Crystal & Symmetry & System & Method & Remark & Result & measured \\
\hline
Al3O12Y5 & P-1, no. 2 & - & MACE-MPA-0 (machine-learned potential) & - & GH 84.71 GPa; Young's modulus (Voigt–Reuss–Hill average) 217.6 GPa & - \\
CaCdLi4Si2 & R-3m, no. 166 & - & r2SCAN+rVV10 & doubtful: it includes the strain energy of another functional's geometry & formation energy per atom -0.22 eV/atom & - \\
AlCGaO & P3m1, no. 156 & P = 5 GPa & PBEsol & - & V/N 11.6 A^3/atom & - \\
CoCl2 & - & sheet, +2% uniaxial strain in its plane, at right angles to a shortest lattice vector & PBE+U & - & magnetization M 1.00 Bohr magnetons per atom & - \\
Be3Cd4SeTe6 & R3m, no. 160 & - & PBE & - & mass density 5.334 g/cm3; mean nearest-neighbor separation 2.585 Å; unit cell dimension a 4.332 Å; c lattice constant 75.92 Å; ⟨d⟩ from the Be site to its 4 NNs 2.561 Å & - \\
Ir2O5Sr2 & P4/mmm, no. 123 & - & PBEsol & - & V/N 13.4 A^3/atom & - \\
LaNdCrO4 & I4mm & - & PBEsol & - & V/N 13.8 A^3/atom & - \\
CaSrTi2O6 & Amm2 & -3% biaxial strain in the (001) plane & PBE & doubtful & orientationally averaged effective hole mass (harmonic average) 1.354 m0 & - \\
ordered Hg0.5Zn0.5Te & P-4m2, no. 115 & - & PET-OMat-S (machine-learned potential) & without LO-TO splitting & highest optical phonon frequency at Γ 159 cm-1 & - \\
ordered K0.5Li0.5BiO3 & R3, no. 146 & using the KLiNb2O6 cell parameters & HSE06@PBE & - & calculated minimum direct band gap 1.364 eV & - \\
Mn4Ni3Pd & Im-3m, no. 229 & using the Mn4Zn3Pd cell parameters & AM05 & - & DOS within ~0.4 eV of EF 0.784 states/eV per atom; largest on-site spin moment 3.468 μB & - \\
GaAl5PSb4As & Pm & +0.75% biaxial strain in the (100) plane & PBE & - & longest center-to-vertex distance in the Al coordination polyhedron 2.725 Å; strain perpendicular to the (100) plane -0.466 % & - \\
hexagonal close-packed thulium & - & -1% axial strain in the [11-20] direction & PBEsol & - & magnetization M 1.10 Bohr magnetons per atom & unstrained Tm (P63/mmc): saturation moment per atom = 7.14 μB (low-temperature saturation magnetization) \\
BaNbO6SrZr & P4mm, no. 99 & - & LDA & - & V/N 13.5 A^3/atom & - \\
ordered In0.5Ga0.5As & Cm, no. 8 & +2.4% axial strain in the [010] direction & PBEsol & - & E_strain 3.299 meV atom⁻¹; σ (uniaxial, tension positive) 1.858 GPa & - \\
MoTaW2 & Pmmm, no. 47 & - & r2SCAN & - & V/N 16.3 A^3/atom & - \\
ordered Ca0.5Ba0.5Hf0.5Zr0.5O3 & Pm, no. 6 & +1% axial strain in the [100] direction & r2SCAN & - & E_strain 0.694 meV atom⁻¹; σ (uniaxial, tension positive) 1.809 GPa & - \\
rock-salt SnSb & Fm-3m & - & PBEsol & - & V/N 28.7 A^3/atom & volume = 28.79 Å³/atom (diffraction) \\
As2S2Sc2Zr & Pmmm, no. 47 & +1.5% biaxial strain parallel to (010) & rSCAN & - & DOS within ~0.2 eV of EF 0.375 states/eV per atom & - \\
ordered Si0.5Ge1.5N2O & P1, no. 1 & - & PBE+D3(BJ) & - & effective mass of electrons 0.39 m0 & - \\
MoO5Zr & Pm, no. 6 & - & PET-MAD-S 1.6 (machine-learned potential) & - & V/N 13.6 A^3/atom & - \\
ordered Rb0.5Li0.5H & P4/mmm, no. 123 & - & WC & - & calculated VBM–CBM gap 1.76 eV & - \\
ordered Ge0.625Si0.375 & R3m, no. 160 & +1.5% biaxial strain parallel to (0001) & PET-OMat-S (machine-learned potential) & - & E_strain 5.108 meV atom⁻¹; average in-plane stress (tensile positive) 2.355 GPa & - \\
TiCo & Pm-3m & at 8 GPa & PBEsol & doubtful & DOS within ~0.2 eV of EF 1.139 states/eV per atom; spin polarisation in the vicinity of the Fermi level 5.26 %; largest on-site spin moment 0.601 μB; Drude plasma energy ħω_p averaged over directions 5.718 eV; ⟨ρλ⟩ (orientational average) 5.897 10⁻¹⁶ Ω m² & - \\